Computed values

At the GGA-PBEsol level, the (110) surface of rutile SnO2 (space group P42/mnm) (16.8 Å film) shows a mean NN distance of 2.042 Å, a film thickness t from the outermost nuclear positions of 16.24 Å and a separation of the closest pair of atoms of 1.994 Å.
According to r²SCAN, N at the O position (4-fold site) in baddeleyite-type hafnium(IV) oxide (doped with 12.5% nitrogen) has a lattice constant a of 5.100 Å, a unit-cell parameter b of 5.184 Å, a lattice constant c of 5.340 Å, a ⟨d⟩ from the doped site to its 4 NNs of 2.253 Å and a change in cell volume per atom of 2.132 %.
According to HSE, In3GaP4 (space group P3m1) has a calculated largest energy gap near the Fermi level of 1.221 eV and a calculated gap between the highest occupied and lowest unoccupied levels of 1.221 eV. As measured, In0.75Ga0.25P (P63mc) has a band gap of 1.6 eV (nanostructure, 10 K, photoluminescence assigned to band-to-band emission).
According to GGA-PBEsol, As substituting for Si (site 1 of 2) in BaSrSi4 (space group P2/m) (1 in 16) has an average DOS within approximately ±0.4 eV of the Fermi level of 0.315 states/eV per atom.
According to GGA-PBEsol, the Cd2AsCl(11-20) surface (space group R3m) (6.6 Å thick film) has a valence band maximum below the vacuum level of 5.37 eV.
At the GGA-PBEsol level, Ca6Ag6As5P (space group P-6) shows a ΔH_f of -0.81 eV atom⁻¹.
According to r²SCAN, the α-caesium chloride(110) surface (space group Pm-3m) (11.5 Å thick film) has an E_vac − E_CBM of 0.45 eV.
At the LAK level, the magnesium tin nitride(11-20) surface (space group P3m1) (6.8 Å thick film) shows an E_vac − E_CBM of 4.57 eV.
At the PET-MAD-S 1.6 (machine-learned potential) level, Pd3PtGe2Si2 (space group Pm) shows a Voigt–Reuss–Hill shear modulus of 60.66 GPa, a Hill-averaged Young's modulus of 159.1 GPa, an ω_max(Γ) of the simulation cell of 339.4 cm⁻¹ and a ΔE_mix vs. Pmc21 Pt2GeSi and Pmc21 Pd2GeSi of -15.85 meV atom⁻¹.
According to GGA-PBEsol, the (110) surface of Ni2CuZn (space group Fm-3m) (4.0 Å film) has an E_vac − E_F of 4.89 eV.
At the GGA-PBE level, the (110) surface of B2 RuAl (space group Pm-3m) (8.4 Å film) shows an E_vac − E_F of 4.86 eV.
According to MS2, Sr2Hf2Pb2Bi (space group Cc) (remark: doubtful: it includes the strain energy of another functional's geometry) has a ΔH_f of -0.26 eV atom⁻¹.
At the GGA-PBEsol level, the CaMg2Sb2(10-11) surface (space group P-3m1) (7.1 Å thick film) shows an E_surf of 0.77 J/m².
At the PBE0@PBE level, Ge substituting for Si (9-fold site) in Os2Si3 (space group Pbcn) (1 in 24) shows a calculated largest energy gap near the Fermi level of 2.181 eV and a calculated gap between the highest occupied and lowest unoccupied levels of 2.181 eV. Measurements on undoped Os2Si3 (Pbcn) find a band gap of 2.3 eV (direct, approximate).
At the GGA-PBE level, Hf4ZrN5 (space group Immm) shows a lattice constant a of 3.217 Å, a unit-cell parameter b of 4.553 Å, a lattice constant c of 16.13 Å, a crystal density of 12.31 g/cm3, a mean NN distance of 2.262 Å and a separation of the closest pair of atoms of 2.246 Å.
At the GGA-PBE level, LaCoTe (space group F-43m) shows a lattice constant a of 6.548 Å, a crystal density of 7.699 g/cm3, a mean NN distance of 2.835 Å and a mean La–neighbor distance (4 nearest neighbors) of 2.835 Å.
According to PBE+D3(BJ), a nanosheet of LaYO2I2 (space group Imma) (1L nanosheet) has an E_vac − E_CBM of 2.76 eV.
According to r²SCAN, Li2MgAg4Zn (space group R-3m) has an average DOS within approximately ±0.4 eV of the Fermi level of 0.283 states/eV per atom.
According to PBE+D3, a nanosheet of Bi2Te2Se (space group R-3m) (2 layers thick) has a calculated minimum direct band gap of 0.567 eV. In the lab, bulk Bi2Te2Se (R-3m) shows a band gap of 0.3 eV.
At the DFT-LDA level, GaAlAs2 (space group Pmn21) shows a calculated E_g of 1.03 eV.
According to DFT-LDA, Ge at the As position in CaMgAsI (space group Pmm2) (1/8 substitution) has a net μ_spin per cell of 0.995 Bohr magnetons and a maximum local spin moment of 0.260 Bohr magnetons.
According to GGA-PBEsol, the W2MoSi6(001) surface (space group C222) (6.6 Å thick film) has an E_vac − E_F of 4.35 eV.
According to GGA-PBEsol, O at the N position (site 6 of 8) in GeSi5N8 (space group Pm) (1/16 substitution) has a lattice constant a of 7.691 Å, a unit-cell parameter b of 2.951 Å, a lattice constant c of 7.742 Å, a ⟨d⟩ from the doped site to its 3 NNs of 1.810 Å and a change in cell volume per atom of 1.127 %.
According to GGA-PBEsol, a neutral Ni-on-Rh antisite in RhNiAl2 (space group P4/mmm) (32-atom cell) has an average DOS within approximately ±0.4 eV of the Fermi level of 0.435 states/eV per atom.
At the GGA-PBEsol level, the FeCo3(11-20) surface (space group P-6m2) (6.1 Å thick film) shows an E_surf of 2.77 J/m².
At the SevenNet-0 (machine-learned potential) level, a neutral missing O atom (site 2 of 3) in θ-aluminum(III) oxide (space group C2/m) (30-atom host supercell, O-rich regime) shows a formation energy of 7.11 eV.
At the HSEsol level, the YScN2(010) surface (space group C2/m) (6.6 Å thick film) shows a valence band maximum below the vacuum level of 3.52 eV.
According to r²SCAN+D3(BJ), CdSiS3 (space group P3m1) has a DOS(E_F) of 0.298 states/eV per atom.
According to mBJ, a neutral missing N atom in trigermanium tetranitride (space group I-43d) (28 atoms per supercell) has a calculated largest energy gap near the Fermi level of 1.545 eV and a calculated gap between the highest occupied and lowest unoccupied levels of 0.000 eV.
At the PW91 level, the Ge3Si(11-20) surface (space group P3m1) (H-capped slab of thickness 11.9 Å) (remark: doubtful: it includes the strain energy of another functional's geometry) shows an excess energy per unit surface area vs. the bulk and free H2 molecules of 0.290 J/m².
At the PET-OMat-S (machine-learned potential) level, the omega-phase titanium(10-10) surface (5.1 Å thick film) shows an E_surf of 1.90 J/m². Experiment gives Ti (P63/mmc) a mean surface energy of 1.7 J/m².
According to r²SCAN, Zr3NbN4 (space group I4/mmm) has an average DOS within approximately ±0.4 eV of the Fermi level of 0.393 states/eV per atom.